According to DFT-PBEsol, sodium orthoantimonate (Na$_3$SbO$_4$) (No. 218) (under biaxial strain of -1% in the (111) plane) has a conduction-band effective mass of 0.40 mₑ.
At the DFT-PBE level, LiCuCl$_2$ (No. 123) shows a conduction-band effective mass of 0.30 mₑ.
At the DFT-PBE level, TaNbO$_5$ (No. 25) ((100) biaxial strain, ε$_∥$ = +2%, ε$_⊥$ = 0) shows an elastic strain energy of 11.25 meV/atom and a mean biaxial stress (tension positive) of 6.247 GPa.
According to DFT-PBE, HfZr$_5$N$_6$ (No. 12) (under biaxial strain of +2% in the (100) plane) has an electronic DOS in a window of about ±0.4 eV centered on the Fermi energy of 0.309 states/eV per atom.
According to PBE+D3(BJ), TaMoS2Se2 (P-6m2) has a volume per atom of 19.2 Å^3/atom.
According to SevenNet-0 (machine-learned potential), BaPbTi$_2$O$_6$ (No. 38) has an E$_{form}$ of -2.74 eV atom⁻¹.
According to PBE+D4, Cs3Bi2Br9 (P-3m1) has a reciprocal of the direction-averaged inverse hole effective mass of 1.246 mₑ.
At the PET-OMAD-S (machine-learned potential) level, Ti2Mo2CN (I-4m2) (+1.2% biaxial strain in the (100) plane) shows an elastic strain energy of 3.697 meV/atom and a mean biaxial stress (tension positive) of 4.057 GPa.
At the DFT-PBEsol level, TaNBr (No. 156) (under 3 GPa pressure) shows an electronic DOS in a window of about ±0.4 eV centered on the Fermi energy of 0.405 states/eV per atom.
At the DFT (LDA) level, SnSi3 (P3m1) (-1.6% uniaxial strain along [11-20]) shows an avg. transverse strain ε$_T$ of 0.349 %.
At the DFT-r2SCAN level, YGa$_2$N$_3$ (No. 63) shows a volume per atom of 11.5 Å^3/atom.
At the DFT-r2SCAN level, Li$_2$CdPb (No. 225) shows an electronic DOS in a window of about ±0.2 eV centered on the Fermi energy of 0.321 states/eV per atom and an average Fermi velocity of 10.45 10⁵ m/s.
According to MACE-MPA-0+D3(BJ) (machine-learned potential), AgO$_4$I (No. 121) (under biaxial strain of +1% in the (001) plane) has a frequency of the lowest Γ-point optical mode (negative values denote imaginary frequencies) of 68.26 1/cm.
At the DFT-PBE level, LiAgCl$_2$ (No. 31) shows a volume per atom of 24.1 Å^3/atom.
Experiment gives CdTe (F-43m) a shear modulus of 14.2 GPa, a Young's modulus of 37 GPa (zincblende), a C11 of 53.8 GPa (zinc blende, 298 K), a C12 of 38.4 GPa (zincblende, 77 K) and a C44 of 20.4 GPa (cubic). At the DFT (LDA) level, zinc-blende cadmium telluride shows a VRH shear modulus G of 13.25 GPa, a Young's modulus E in the Hill approximation of 36.62 GPa, a c$_{11}$ of 62.30 GPa, a c$_{12}$ of 46.71 GPa and a c$_{44}$ of 18.90 GPa.
In experiments on unstrained BaMnO3 (P63/mmc), the ordered moment is 1.31 μB (for Mn, 1.7 K, neutron powder diffraction). At the optB88-vdW level, BaMnO3 (R3m) (+3% biaxial strain in the (0001) plane) shows a max. atomic spin moment m$_s$ of 2.498 Bohr magnetons.